Simulation summary

rocksalt TaC (space group Fm-3m, cubic); optB88-vdW; elastic constant C33 724 GPa; elastic constant C44 175 GPa; elastic constant C66 175 GPa; vs measured: C44 153 GPa (B1, single crystal, ultrasonics)
C54 TiSi2 (space group Fddd); revPBE; elastic constant C33 386 GPa; elastic constant C44 69.9 GPa; elastic constant C66 110 GPa
rutile SnO2 (space group P4_2/mnm, tetragonal); DFT-LDA; elastic constant C33 430 GPa; elastic constant C44 94.4 GPa; elastic constant C66 205 GPa; vs measured: C33 449.6 GPa (single crystal), C44 103.1 GPa (cassiterite (rutile structure), 298 K), C66 207.4 GPa (cassiterite (rutile structure), 298 K)
Re2C (space group P6_3/mmc, hexagonal); GGA-PBEsol; elastic constant C33 992 GPa; elastic constant C44 270 GPa; elastic constant C66 265 GPa
KNbO3 (space group Pm-3m, cubic); r2SCAN+D4; elastic constant C33 431 GPa; elastic constant C44 102 GPa; elastic constant C66 102 GPa; vs measured: C44 90 GPa (cubic, high-temperature cubic phase)
alpha-Co (space group P6_3/mmc, hexagonal); OFR2; elastic constant C33 458 GPa; elastic constant C44 106 GPa; elastic constant C66 96.9 GPa; vs measured: C33 358.1 GPa (single crystal, 300 K), C44 75.5 GPa (hcp, single crystal, 298 K), C66 71 GPa (single crystal, ultrasound)
α-As2Te3 (space group C2/m, monoclinic); r2SCAN+rVV10; elastic constant C33 43.2 GPa; elastic constant C44 35.7 GPa; elastic constant C66 10.5 GPa
CeRhIn5 (space group P4/mmm, tetragonal); vdW-DF2; elastic constant C33 75.8 GPa; elastic constant C44 24.2 GPa; elastic constant C66 24.8 GPa; vs measured: C33 141.4 GPa (tetragonal HoCoGa5 type, single crystal, 300 K, resonant ultrasound spectroscopy), C44 43.4 GPa (tetragonal HoCoGa5 type, single crystal, 300 K, resonant ultrasound spectroscopy), C66 41.8 GPa (tetragonal HoCoGa5 type, single crystal, 300 K, resonant ultrasound spectroscopy)
pyrite-type PtAs2; BLYP; elastic constant C33 238 GPa; elastic constant C44 57.4 GPa; elastic constant C66 57.4 GPa
hauerite (MnS2) (space group Pa-3, cubic); vdW-DF-cx; elastic constant C33 374 GPa; elastic constant C44 81.2 GPa; elastic constant C66 81.2 GPa
α-BiB3O6 (space group C2, monoclinic); HSE06+D3; elastic constant C33 140 GPa; elastic constant C44 18.1 GPa; elastic constant C66 77.9 GPa
α-Zr (space group P6_3/mmc, hexagonal); rev-vdW-DF2; elastic constant C33 169 GPa; elastic constant C44 23.0 GPa; elastic constant C66 39.6 GPa; vs measured: C33 165 GPa (hexagonal, single crystal, 298 K), C44 32 GPa (hexagonal, single crystal, 293 K), C66 36 GPa (hexagonal, single crystal)
face-centered cubic Rh; OFR2; elastic constant C33 461 GPa; elastic constant C44 202 GPa; elastic constant C66 202 GPa; vs measured: C44 184 GPa (single crystal)
bcc K; vdW-DF-cx; elastic constant C33 3.8 GPa; elastic constant C44 2.7 GPa; elastic constant C66 2.7 GPa; vs measured: C44 1.88 GPa (single crystal)
garnet-type Co3Al2Si3O12; PBE+U; elastic constant C33 274 GPa; elastic constant C44 77.6 GPa; elastic constant C66 77.6 GPa
tetragonal TiBe12; optB86b-vdW; elastic constant C33 301 GPa; elastic constant C44 126 GPa; elastic constant C66 116 GPa
cubic perovskite KTaO3; DFT-LDA; elastic constant C33 490 GPa; elastic constant C44 101 GPa; elastic constant C66 101 GPa; vs measured: C44 99 GPa (cubic perovskite, single crystal, Brillouin scattering)
bcc W; r2SCAN+rVV10; elastic constant C33 568 GPa; elastic constant C44 158 GPa; elastic constant C66 158 GPa; vs measured: C44 160.83 GPa (cubic, single crystal, 297 K)
alpha-BeH2 (space group Ibam); optB86b-vdW; elastic constant C33 91.3 GPa; elastic constant C44 32.9 GPa; elastic constant C66 24.3 GPa
beta-GaS (space group P6_3/mmc, hexagonal); LAK; elastic constant C33 64.5 GPa; elastic constant C44 6.4 GPa; elastic constant C66 46.7 GPa; vs measured: C33 36 GPa, C44 9.96 GPa, C66 44.3 GPa (Brillouin scattering by Polian et al.)
MnP-type CrAs; GGA-PBE; elastic constant C33 156 GPa; elastic constant C44 51.1 GPa; elastic constant C66 111 GPa
sphalerite ZnTe; vdW-DF2; elastic constant C33 51.2 GPa; elastic constant C44 24.9 GPa; elastic constant C66 24.9 GPa; vs measured: C44 31.2 GPa (cubic)
uraninite (UO2); RPBE; elastic constant C33 355 GPa; elastic constant C44 58.9 GPa; elastic constant C66 58.9 GPa; vs measured: C44 64.1 GPa (fluorite, single crystal)
rocksalt CsH; HSEsol; elastic constant C33 26.7 GPa; elastic constant C44 5.5 GPa; elastic constant C66 5.5 GPa
cyanospinel K2Zn(CN)4; optB88-vdW; elastic constant C33 26.9 GPa; elastic constant C44 2.7 GPa; elastic constant C66 2.7 GPa
BaMn2P2 (space group I4/mmm, tetragonal); r²SCAN; elastic constant C33 92.3 GPa
andradite garnet Ca3Fe2Si3O12; r2SCAN+D3; elastic constant C33 289 GPa; elastic constant C44 83.0 GPa; elastic constant C66 83.0 GPa; vs measured: C44 85 GPa (andradite, garnet, single crystal, 298 K, 96 mol% andradite)
niningerite (MgS); rVV10; elastic constant C33 137 GPa; elastic constant C44 55.3 GPa; elastic constant C66 55.3 GPa
rocksalt EuS; rVV10; elastic constant C33 150 GPa; elastic constant C44 28.3 GPa; elastic constant C66 28.3 GPa; vs measured: C44 27 GPa (ultrasonic velocity)
MAX-phase Ti2GaN; rVV10; elastic constant C33 273 GPa; elastic constant C44 117 GPa; elastic constant C66 108 GPa
Ti2SnC MAX phase (space group P63/mmc); GGA-PBEsol; elastic constant C33 278 GPa; elastic constant C44 106 GPa; elastic constant C66 97.5 GPa
D03 Fe3Ga (space group Fm-3m); optB88-vdW; elastic constant C33 186 GPa; elastic constant C44 128 GPa; elastic constant C66 128 GPa